* Na2MnSiSe4 (space group P-4, no. 81): GGA-PBEsol magnetization M 0.00 Bohr magnetons per atom
* Lu3IrCo2 (space group P-3m1, no. 164), keeping the Sc3IrCo2 lattice: r²SCAN magnetization M 0.14 Bohr magnetons per atom
* Sr3TiFe2O9 (space group P4/mmm, no. 123): TM magnetization M 0.47 Bohr magnetons per atom
* NbV2Pb6 (space group C222, no. 21): revTPSS magnetization M 0.45 Bohr magnetons per atom
* Mg2Ru3O8 (space group C2/m, no. 12): HSEsol magnetization M 0.31 Bohr magnetons per atom
* RuNiSi (space group P4/nmm, no. 129), keeping the PtNiSi lattice: WC magnetization M 0.28 Bohr magnetons per atom
* ErLi2Au3 (space group P4/mmm): MS-B86bl (remark: not the ground state; doubtful: the cell isn't fully relaxed) magnetization M 0.43 Bohr magnetons per atom
* HfZrMoSe6 (space group P312): r2SCAN+rVV10 magnetization M 0.23 Bohr magnetons per atom
* LaFeIrGa2 (space group I-4m2, no. 119), keeping the LaFeIrSi2 lattice: GGA-PBEsol magnetization M 0.27 Bohr magnetons per atom
* Fe4GaAlN2 (space group P-6m2, no. 187): optPBE-vdW magnetization M 0.09 Bohr magnetons per atom
* SrFeCr2O8 (space group P-3m1, no. 164), uniaxial strain ε = -1% along [11-20]: HSE magnetization M 0.33 Bohr magnetons per atom
* MnPd2In (space group Fm-3m, no. 225): SCAN+rVV10 magnetization M 1.09 Bohr magnetons per atom
* NaAu3MnTe4 (space group P-43m): r2SCAN+SOC magnetization M 0.38 Bohr magnetons per atom
* Fe2Si (space group P-3m1, no. 164), uniaxial strain ε = +0.8% along [0001]: HSE12 magnetization M 1.57 Bohr magnetons per atom
* Co2Pt (space group P-3m1, no. 164): r²SCAN magnetization M 1.34 Bohr magnetons per atom
* UCuP2 (space group I4/mmm), +4.5% biaxial strain in the (001) plane, other dimensions held: HSE magnetization M 0.52 Bohr magnetons per atom [experimental value: UCuP2 (I4/mmm): net moment 0.245 μB/atom (by magnetic measurements, on a single crystal)]
* Co4Ag (space group R-3m, no. 166): r²SCAN magnetization M 1.48 Bohr magnetons per atom
* InNi4 (space group Immm, no. 71), opposite spins on successive (110) layers: r²SCAN magnetization M 0.00 Bohr magnetons per atom
* BaIrF6 (space group R-3m): GGA-PBEsol magnetization M 0.12 Bohr magnetons per atom
* HfCr3C2N2 (space group R-3m, no. 166): r²SCAN (remark: not the ground state) magnetization M 0.93 Bohr magnetons per atom
* Sc2FeCo3 (space group R-3m), +1.6% biaxial strain in the (0001) plane: HSE magnetization M 0.86 Bohr magnetons per atom
* Fe4Ni5 (space group I4/m, no. 87), 10 GPa: GGA-PBEsol magnetization M 1.46 Bohr magnetons per atom
* MnCo (space group Pm-3m, no. 221), +4.5% strain along [001], no Poisson relaxation: PBEsol+SOC magnetization M 2.02 Bohr magnetons per atom
* HfFe3PtNi (space group Pmm2, no. 25), 2.5 GPa: optB88-vdW magnetization M 1.23 Bohr magnetons per atom